First-principles data

1. Pb5CdSe3Te3 (#156), -4.5% equibiaxial strain in (11-20): r2SCAN meta-GGA (remark: doubtful: two programs disagree under PBEsol) total energy per atom referenced to zero strain 33.05 meV/atom
2. Ti4WCu3 (#123), -4.5% equibiaxial strain in (100): CHGNet 0.3.0 (machine-learned potential) cell volume per atom 14.7 Å³/atom
3. PtMnO2 (R-3m), on the lattice of PtCoO2: r2SCAN meta-GGA (remark: doubtful) Fermi velocity averaged over the Fermi surface 3.116 10⁵ m/s, spin polarisation in the vicinity of the Fermi level 49.19 %
4. MgPtGa (#187): MACE-MPA-0 (machine-learned potential) heat of formation -0.67 eV per atom
5. Y3Pd2In3 (#189): r2SCAN meta-GGA cell volume per atom 23.3 Å³/atom
6. CaZrWO6 (#149): BEEF-vdW lowest optical phonon frequency at Γ (imaginary shown as negative) -34.33 cm^-1
7. Mo2GaC (R-3m): HSE06 hybrid DFT heat of formation -0.04 eV per atom
8. Li2CdTl (#216): r2SCAN meta-GGA electronic density of states near the Fermi level (within about 0.2 eV) 0.248 states/eV per atom, Fermi velocity averaged over the Fermi surface 11.28 10⁵ m/s
9. TaPtSe4 (#10), at a pressure of 0.5 GPa: r2SCAN meta-GGA electronic density of states near the Fermi level (within about 0.2 eV) 0.514 states/eV per atom
10. V4CdO10 (#38), +1.5% [001] uniaxial strain, lateral dimensions fixed: HSE12 magnetic moment per atom 0.13 μB per atom
11. CaCrIrGe2 (I-4m2): SevenNet-l3i5 (machine-learned potential) G_Hill 35.85 GPa, Young's modulus E in the Hill approximation 94.78 GPa, elastic constant C11 128.6 GPa, elastic constant C12 57.87 GPa, elastic constant C13 70.71 GPa, elastic constant C33 147.6 GPa
12. MgV4Co5 (P4/mmm): LAK (remark: doubtful: it includes the strain energy of another functional's geometry) heat of formation -0.08 eV per atom
13. BeHg4S5 (#156): r2SCAN meta-GGA (remark: doubtful) heat of formation -0.30 eV per atom
14. ZrCoGe (Pnma), -2% uniaxial strain along [010]: DFT (PBEsol) cell volume per atom 14.9 Å³/atom
15. PbZn3SeTe3 (#38): DFT (PBEsol) lowest optical phonon frequency at Γ (imaginary shown as negative) -84.26 cm^-1
16. HfZrTi2As2 (#63): DFT (PBEsol) cell volume per atom 17.0 Å³/atom
17. Sn6H18F2N2Pd (#12): rVV10 calculated E_g^dir 1.887 eV
18. Bi2S3 (#159), +1.6% (0001) biaxial strain, out-of-plane dimension fixed: DFT (PBEsol) electron effective mass m* 0.23 m_0; vs observed: Bi2S3 (Pnma): electron mass 0.76 m_e (polycrystal, 3.4e+19 carriers per cm³, 295 K)
19. La4GePTe2 (P2/m): SOGGA electronic density of states near the Fermi level (within about 0.4 eV) 0.354 states/eV per atom
20. Lu2Mo2C3 (C2/m), -0.75% biaxial strain in the (001) plane: r2SCAN meta-GGA optical reflectance for 589 nm light 44.70 %, index of refraction at 589 nm 3.221, imaginary refractive index (589 nm) 2.341, index of refraction at 193 nm 2.120, imaginary refractive index (193 nm) 2.038
21. B7NAs6 (#119): DFT (PBEsol) (remark: doubtful: the gap is so narrow that the bands may be inverted) hole effective mass (harmonic mean over directions) 0.266 m_0
22. CdSiCl6 (#148): SevenNet-0+D3(BJ) (machine-learned potential) cell volume per atom 22.4 Å³/atom
23. CsInMo2O8 (#164), uniaxial [11-20] strain of -1.2%: HSE06 hybrid DFT calculated electronic band gap 5.80 eV
24. In2Al2P3Sb (#8): r2SCAN meta-GGA polycrystalline P-wave velocity 5.349 km/s, isotropic aggregate V_S 2.994 km/s, Debye temperature (elastic) 339.8 K
25. ordered GeS0.75Te0.25 (#15): r2SCAN meta-GGA (remark: doubtful: it includes the strain energy of another functional's geometry) heat of formation -0.09 eV per atom
26. CoPtNi2Cu4 (I4mm): optB88-vdW magnetic moment per atom 0.30 μB per atom
27. Ag2TiS3 (#9): r2SCAN meta-GGA heat of formation -0.78 eV per atom
28. RbMnBi (#129): WC (remark: not the ground state) cell volume per atom 32.8 Å³/atom
29. Rb2MnCl6 (Fm-3m), spins parallel: DFT (PBEsol) largest on-site spin moment 2.841 Bohr magnetons
30. YHg2Ga2 (#139): MS-PBEl (remark: doubtful: it includes the strain energy of another functional's geometry) heat of formation -0.37 eV per atom
31. BaMn2Pb2 (#139): PET-OMat-S (machine-learned potential) cell volume per atom 28.4 Å³/atom
32. MgMnO2 (#11), sheared by +1.5% between the [100] and [010] axes: DFT (PBEsol) largest on-site spin moment 4.308 Bohr magnetons, total energy per atom referenced to zero strain 0.502 meV/atom, shear stress σ_s 1.079 GPa